DFT results

r2SCAN meta-GGA gives MnNiAl [I4mm] a V/N of 12.9 Å3/atom.
r2SCAN meta-GGA predicts that CuGaMn2Ni2 [I4mm] has a V/N of 12.4 Å3/atom.
DFT (PBE) predicts that As4FeMn3Sr2 [P3m1] has a V/N of 21.9 Å3/atom.
r2SCAN meta-GGA gives BrCSc2 [P6_3/mmc] a V/N of 17.3 Å3/atom.
In experiments on CoLa2O4 (Cmce), the volume is 13.50 Å³/atom (diffraction). r2SCAN meta-GGA gives tetragonal CoLa2O4 [I4/mmm] a V/N of 13.6 Å3/atom.
r2SCAN meta-GGA predicts that Li2MgF4 [Imma] has a V/N of 10.0 Å3/atom.
r2SCAN meta-GGA gives Mn7NiSn [P3m1] a V/N of 15.0 Å3/atom.
In experiments on Ba2O4Zr (I4/mmm), the volume is 17.16 Å³/atom (diffraction). r2SCAN meta-GGA gives Ruddlesden-Popper Ba2O4Zr [I4/mmm] a V/N of 16.9 Å3/atom.
r2SCAN meta-GGA predicts that Al3Co2Mn5 [P4/mmm] has a V/N of 12.9 Å3/atom.
DFT (PBE) predicts that AsFe2PRa [I4mm] has a V/N of 19.7 Å3/atom.
r2SCAN meta-GGA gives Co3O4Sr [I-42m] a V/N of 12.2 Å3/atom.
Experimentally, Fe2TeO6 (P42/mnm) has a volume of 10.69 Å³/atom (diffraction). r2SCAN+U gives Fe2TeO6 (iron(III) tellurate) [P4_2/mnm] a V/N of 10.8 Å3/atom.
In the lab, Ba2CuO6Te (I4/m) shows a volume of 13.50 Å³/atom (diffraction). r2SCAN meta-GGA gives Ba2CuO6Te [I4/mmm] a V/N of 13.6 Å3/atom.
r2SCAN meta-GGA predicts that CuCo2O4 (copper cobaltite) [I4_1/amd] has a V/N of 9.2 Å3/atom.
r2SCAN meta-GGA gives H2O4SiSr [I-42d] a V/N of 10.6 Å3/atom.
As measured, BaCaO4Si (P63mc) has a volume of 13.17 Å³/atom (diffraction). r2SCAN meta-GGA predicts that BaCaO4Si [P3m1] has a V/N of 14.6 Å3/atom.
r2SCAN meta-GGA gives O6SrTc2 [P4_2/mnm] a V/N of 12.5 Å3/atom.
Experimentally, LiMn2O4 (Fd-3m) has a volume of 9.92 Å³/atom (diffraction). r2SCAN meta-GGA gives LiMn2O4 (lithium manganese(III,IV) oxide) [I4_1/amd] a V/N of 9.8 Å3/atom.
r2SCAN meta-GGA gives CoO3Sr2 [P4_2/mcm] a V/N of 16.3 Å3/atom.
When HfOs (Pm-3m) is measured, the volume is 16.99 Å³/atom (diffraction). r2SCAN meta-GGA gives HfOs [Pm-3m] a V/N of 17.1 Å3/atom.
r2SCAN meta-GGA gives V2SiO4 [Fd-3m] a V/N of 9.9 Å3/atom.
As measured, LiF (Fm-3m) has a volume of 8.17 Å³/atom (diffraction). r2SCAN meta-GGA gives LiF (lithium fluoride) [P6_3/mmc] a V/N of 8.0 Å3/atom.
Measurements on RuSc (Pm-3m) find a volume of 16.43 Å³/atom (diffraction). DFT (PBEsol) gives CsCl-type RuSc a V/N of 15.9 Å3/atom.
r2SCAN meta-GGA predicts that Co2KS2 [I4/mmm] has a V/N of 18.4 Å3/atom.